Calculated properties

r2SCAN run on ScHfCo2 in P4/mmm, (110) surface, 6.6 Å film finished: average nearest-neighbor distance = 2.645 Å, film thickness t from the outermost nuclear positions = 4.509 Å, shortest interatomic distance d_min = 2.585 Å
HISS run on rhombohedral ordered Sr0.5Ca0.5LaIn2 in R-3m, No. 166 finished: mean density of states in a window of roughly ±0.4 eV centred on EF = 0.515 states/eV per atom
r2SCAN+SOC run on Ca2BiF in P21/c, (001) surface, 10.3 Å film finished: EA = 2.3 eV
HSE06 run on thortveitite-type In2Ge2O7 in C2/m, No. 12 finished: lattice parameter a = 6.678 Å, cell length b = 8.843 Å, c-axis length = 4.951 Å, β (conventional cell) = 102.6 °; vs measured: a = 6.647, b = 8.773, c = 4.918 Å (300 K, X-ray diffraction, on the paper's own axes)
MACE-MPA-0 (machine-learned potential) run on Nb4Ru5Zn in P4/mmm, (110) surface, 6.7 Å film finished: surface formation energy = 1.8 J m-2
optB86b-vdW run on tetragonal CdBeO2 in I-42d, No. 122, (1 1 0) surface plane, 6.5 Å thin film finished: EA = 4.2 eV
r2SCAN run on hexagonal IrBa in P6_3/mmc, No. 194, (11-20) surface plane, 10.9 Å thin film finished: mean density of states in a window of roughly ±0.2 eV centred on EF = 1.129 states/eV per atom
r2SCAN run on trigonal Zr2O in P-3m1, No. 164, C-on-O substitution, sublattice concentration 1/9 finished: lattice parameter a = 3.290 Å, c-axis length = 5.195 Å, ⟨dNN⟩ (dopant site, 6-fold coordination) = 2.290 Å, lattice volume change on a per-atom basis = 0.846 %
HSE06+D3(BJ) run on trigonal ordered GaTe0.125Se0.5S0.375 in P3m1, No. 156, neutral Se vacancy (site 2 of 4), 48-atom host supercell finished: calculated maximum bandgap in the neighbourhood of the Fermi energy = 0.321 eV, calculated gap between the highest occupied and lowest unoccupied levels = 0.321 eV
HSE06 run on Zn3NiZr2, (10-10)-oriented film, film thickness ~9 Å, plane indexed on the ordered lattice, Ag replacing the outermost Zn atoms finished: mean density of states in a window of roughly ±0.2 eV centred on EF = 0.479 states/eV per atom, spin polarization near the Fermi level = 1.96 %, largest single-site spin moment (m_max) = 0.808 Bohr magnetons
r2SCAN run on tetragonal ordered Ba0.25Sr0.75S in P4/mmm, No. 123, neutral Sr vacancy (site 1 of 2), 32-atom supercell, referenced to the pure elements finished: defect formation energy = 8.2 eV
r2SCAN run on Ba3In5 in P63/mmc, neutral Ba vacancy (14-fold site), 32-atom cell, Ba-rich finished: defect formation energy = 2.2 eV
LDA run on monoclinic Ba6NO3F2 in C2/m, No. 12, neutral Ba vacancy (site 2 of 2), 36-atom supercell, referenced to the pure elements (remark: doubtful: it includes the strain energy of another functional's geometry) finished: defect formation energy = 1.9 eV
MS1 run on Ni2Al9 in P21/c finished: mean density of states in a window of roughly ±0.4 eV centred on EF = 0.322 states/eV per atom
PBEsol run on tetragonal Cu2NiRh in I-4m2, No. 119, (1 0 0) surface plane, 3.6 Å thin film finished: average nearest-neighbor distance = 2.416 Å, film thickness t from the outermost nuclear positions = 2.195 Å, shortest interatomic distance d_min = 2.366 Å
PBEsol run on trigonal ordered In0.75Al0.25As in P3m1, No. 156, (11-20) surface plane, 10.5 Å thin film finished: surface formation energy = 0.5 J m-2